Computed values

monoclinic As2 In5 P3 (Cm, no. 8), +2.4% strain applied along the [010] axis; LDA (remark: doubtful: the gap is so narrow that the bands may be crossed or inverted); calculated E_g (direct): 0.042 eV; vs experiment: As2 In5 P3 (alloy, F-43m): band gap 0.93 eV (film, 4 K, photoluminescence)
tetragonal Ag2 C1 Mg2 S1 (P4mm, no. 99); HSE06@PBE; calculated E_g (direct): 1.122 eV
rhombohedral CsBiF6 (caesium hexafluorobismuthate) (R-3, no. 148), (0001) biaxial strain, ε = -0.5%; PBE; calculated E_g (direct): 2.931 eV
SnO, sheet; SCAN; calculated E_g (direct): 2.565 eV
tetragonal MgSb2O6 (magnesium antimonate) (P-421m, no. 113); HSE06; calculated E_g (direct): 1.759 eV; vs experiment: MgSb2O6 (P42/mnm): optical gap 4.05 eV (the middle of three measurements from 3.86 to 4.3 eV, at an unstated temperature)
monoclinic Ga1 In1 N2 (Cm, no. 8), [100], [010] shear strain component = +5.4%; PBE0@PBE; calculated E_g (direct): 1.995 eV; vs experiment: In0.5Ga0.5N (alloy, wurtzite, P63mc): band gap 1.75 eV (film, 295 K, optical absorption)
tetragonal Br2 Cu1 Na1 (P4/mmm, no. 123); LDA; calculated E_g (direct): 1.624 eV
orthorhombic GeS2 (Fdd2); HSE06; calculated E_g (direct): 3.518 eV
monoclinic Cd2 S3 Se1 Sn2 (Pm, no. 6), same cell size and shape as Pb2Sn2S3Se; PBEsol; calculated E_g (direct): 0.576 eV
trigonal Cd3 Se1 Te2 (P3m1, no. 156), P3m1 atomic arrangement with 33% mixed pairs; PBE; calculated E_g (direct): 0.204 eV
tetragonal HfZrO4 (hafnium zirconate) (P-4m2, no. 115), (001) biaxial strain, ε = -1%; r2SCAN; calculated E_g (direct): 4.995 eV
BaNa2S2 (P-3m1), on the lattice of BaAg2S2; PBEsol; calculated E_g (direct): 3.216 eV